With r2SCAN, we obtain for PdPtMn2 in P4/mmm (remark: not the ground state; without LO-TO splitting) a highest-frequency Γ mode without LO–TO splitting of 238 1/cm. With HSE06, we obtain for Pd3Na2O4 in Immm (+2% [001] uniaxial strain, lateral dimensions fixed) a theoretical Eg^dir of 1.943 eV, an E(ε) − E(0) of 1.627 meV per atom and a uniaxial stress (+ tensile, − compressive) of 2.055 GPa. With PBEsol, we obtain for GaLuCO in R-3m an electron effective mass of 0.51 m_e. With r2SCAN, we obtain for RbIrF6 (rubidium hexafluoroiridate(V)) in R-3m a frequency of the lowest Γ-point optical mode (negative values denote imaginary frequencies) of -174.2 1/cm. Calculations on ordered Mg0.4Cd0.4Zn0.2Te in R3m with r2SCAN (remark: without LO-TO splitting) yield a highest-frequency Γ mode without LO–TO splitting of 279 1/cm. With sX-LDA, we obtain for Sc3Te2Se in P-3m1 a theoretical electronic band gap of 0.00 eV. Calculations on WTa4 in R-3m with OFR2 yield a volume per atom of 17.3 Å³/atom. Calculations on PdNa2C2 in P-3m1 (-2.4% strain applied along the [0001] axis) with LDA yield an E(ε) − E(0) of 13.28 meV per atom and a uniaxial stress (+ tensile, − compressive) of -10.78 GPa. With r2SCAN, we obtain for Ag2SrSe2 in I4/mmm a volume per atom of 23.6 Å³/atom. With PBEsol, we obtain for zircon-type calcium chromate(VI) a volume per atom of 13.5 Å³/atom. When it is measured, the volume is 13.89 Å³/atom (diffraction). With PBEsol, we obtain for CoW2Mo in Ama2 an enthalpy of mixing ΔH_mix from the Pm-3n end members Mo3Co and W3Co of -3.97 meV per atom, a νH of 0.298, a longitudinal acoustic velocity (polycrystalline average) of 5.577 km s⁻¹, a speed of sound (shear waves, polycrystal) of 2.990 km s⁻¹ and a θD from elastic constants of 409.3 K. Calculations on MoHfGe2 in R-3m with r2SCAN yield a calculated density of 9.608 g/cm^3, an average nearest-neighbor distance ⟨dNN⟩ of 2.600 Å, a cell length a of 3.689 Å, a lattice parameter c of 18.47 Å and an average distance from the Mo site to its 6 nearest neighbors of 2.571 Å.